Relaxed structures from a DFT study of interstitial Cl in MgF2 (P42/mnm)

They can include metastable forms and reference structures, such as a clean host or a free molecule. Learned potentials proposed many of the starting structures, and made any amorphous part.

A periodic cell (ClF52Mg26, charge +2, atomic moments summing to 0.9 μB), relaxed in r2SCAN with forces of up to 0.14 eV/Å left:
79
Lattice="9.2388 0 -3.0447 0 4.6194 -9.1341 4.6194 9.2388 0" pbc="T T T"
F 10.379 13.129 -10.826
F 8.157 5.506 -10.675
Mg 6.962 7.106 -10.575
F 10.296 8.413 -10.622
F 8.373 9.997 -10.64
Mg 11.574 11.393 -10.625
Mg 9.231 4.673 -9.164
F 10.637 6.096 -9.153
F 7.991 12.385 -9.209
F 12.486 12.454 -9.207
Mg 4.707 4.659 -9.133
F 6.015 6.117 -9.136
F 3.299 7.831 -9.116
F 7.936 7.834 -9.077
Mg 9.327 9.211 -9.085
Mg 4.681 9.26 -9.11
F 6.079 10.651 -9.107
F 10.598 10.705 -9.112
F 1.254 6.345 -8.92
F 3.674 5.526 -7.654
F 12.951 10.197 -7.657
F 5.584 3.792 -7.621
F 8.32 5.53 -7.634
Mg 6.979 6.955 -7.57
F 5.606 8.357 -7.596
F 10.239 8.368 -7.553
F 3.713 10.047 -7.58
F 8.377 10.103 -7.597
Mg 7.064 11.51 -7.604
Mg 11.565 11.607 -7.639
F 1.076 3.728 -7.523
Mg 2.481 7.072 -7.48
F 3.296 3.207 -6.091
F 7.889 3.24 -6.134
Mg 9.234 4.647 -6.119
Mg 4.612 4.672 -6.106
F 10.591 6.049 -6.092
F 6.004 6.081 -6.085
Mg 4.714 9.252 -6.068
Mg 9.298 9.27 -6.069
F 6.052 10.671 -6.105
F 10.608 10.739 -6.101
F 3.339 7.848 -5.964
F 7.946 7.819 -6.018
Mg 6.905 2.499 -4.651
Mg 2.299 2.339 -4.596
F 0.929 3.741 -4.588
F 5.546 3.812 -4.588
F 10.21 3.754 -4.593
F 3.686 5.534 -4.564
F 8.319 5.486 -4.552
Mg 11.54 6.777 -4.582
Mg 6.939 6.92 -4.557
F 8.298 10.132 -4.573
F 12.691 10.112 -4.643
Mg 2.314 6.922 -4.539
F 5.589 8.387 -4.5
F 10.377 8.496 -4.377
F 3.292 3.202 -3.118
F 7.887 3.176 -3.061
Mg 9.28 4.574 -3.051
Mg 4.631 4.657 -3.071
Mg 4.501 9.284 -3.114
F 5.986 1.499 -3.043
F 6.055 5.999 -3.043
F 10.586 6.027 -3.035
F 12.533 7.585 -3.043
F 3.222 7.8 -2.99
F 7.876 7.786 -2.989
Mg 9.054 9.295 -3.027
Mg 11.902 9.318 -3.048
F 1.383 1.39 -2.914
Mg 2.431 2.488 -1.568
F 5.463 8.017 -1.612
F 3.68 0.937 -1.467
F 5.567 3.787 -1.532
F 3.684 5.431 -1.525
Mg 7.064 6.73 -1.525
Cl 1.069 0.081 -0.391
